First-principles data

r²SCAN gives BeMg2Zn2Te5 (R3m) (+2.4% uniaxial strain along [1-100], other dimensions held) an energy relative to the unstrained cell of 3.788 meV/atom and a uniaxial stress, positive in tension of 1.684 GPa. r²SCAN gives Al5NiPd4 (P4/mmm) a resistivity from phonons at 300 K (in the basal plane) of 7.418 μΩ cm, a resistivity from phonons at 300 K (along c) of 9.323 μΩ cm, an electron-phonon coupling constant λ of 0.406 and an electrons' mean free path at 300 K of 14.22 nm. SCAN+rVV10 gives GaRh6Sn (Cmmm) a density of states within about 0.4 eV of the Fermi level of 0.925 states/eV per atom. GGA-PBEsol predicts that AgCu2Sr2 (Immm) has a bulk modulus of 46 GPa. WC gives Al3GaIn2P6 (P31m) (remark: doubtful: it includes the strain energy of another functional's geometry) a formation energy of -0.41 eV/atom. HISS gives Si2Ta (Fddd) a density of states within about 0.2 eV of the Fermi level of 0.165 states/eV per atom. B3LYP predicts that alpha-AgGaO2 (R-3m) (-2% uniaxial strain along [0001]) has a computed smallest direct gap of 4.043 eV. In the lab, unstrained AgGaO2 (Pna21) shows a band gap of 2.19 eV (powder). r²SCAN gives AgAsCl6Cs (C2) (remark: without LO-TO splitting) a highest zone-center phonon frequency of 301 cm-1.